formula; space group; system; experimental value; method; result
Ba3 Ge1 O1; Pm-3m, cubic; -; -; r2SCAN; "unit-cell parameter a 5.374 Å; ρ 5.355 g/cm^3; average nearest-neighbor distance 2.910 Å; mean Ge–neighbor distance (12 nearest neighbors) 3.800 Å"
sinoite (disilicon dinitride oxide); -; -; a = 8.891, b = 5.478, c = 4.83 Å (diffraction, on the paper's own axes), density 2.81 g/cm³ (orthorhombic, theoretical density); r2SCAN; "unit-cell parameter a 8.885 Å; lattice constant b 5.501 Å; c lattice constant 4.856 Å; ρ 2.803 g/cm^3; average nearest-neighbor distance 1.663 Å; shortest bond length from Si to its first coordination sphere 1.625 Å"
Zn5Cu4; I4/mmm; at 16 GPa; -; r2SCAN; "unit-cell parameter a 7.784 Å; c lattice constant 3.398 Å; ρ 9.373 g/cm^3; average nearest-neighbor distance 2.485 Å; shortest bond length from Cu to its first coordination sphere 2.483 Å; maximum first-shell bond length around copper 2.598 Å"
lead tin selenide (PbSnSe2); P4/nmm, tetragonal; -; -; r2SCAN; "unit-cell parameter a 4.310 Å; c lattice constant 12.27 Å; ρ 7.047 g/cm^3; average nearest-neighbor distance 2.961 Å"
yttrium cobalt nickel boride (YCoNiB2); I-4m2, tetragonal; -; -; r2SCAN; "unit-cell parameter a 3.482 Å; c lattice constant 9.660 Å; ρ 6.468 g/cm^3; average nearest-neighbor distance 2.178 Å"
CsRbO2Cl; Cm; -; -; r2SCAN; "unit-cell parameter a 7.726 Å; lattice constant b 4.910 Å; c lattice constant 8.074 Å; ρ 3.233 g/cm^3; average nearest-neighbor distance 2.396 Å; mean Rb–neighbor distance (7 nearest neighbors) 3.103 Å"
hafnium palladium antimonide (Hf2PdSb3); P-4m2, tetragonal; -; -; r2SCAN; "unit-cell parameter a 3.939 Å; c lattice constant 8.557 Å; ρ 10.37 g/cm^3; average nearest-neighbor distance 2.900 Å"
N2 Te1 Zr2; P6_3/mmc, hexagonal; (0001) in-plane biaxial strain of +1%; -; r2SCAN; "unit-cell parameter a 3.742 Å; c lattice constant 13.98 Å; ρ 6.623 g/cm^3; average nearest-neighbor distance 2.335 Å; shortest bond length from N to its first coordination sphere 2.143 Å; maximum first-shell bond length around nitrogen 2.196 Å"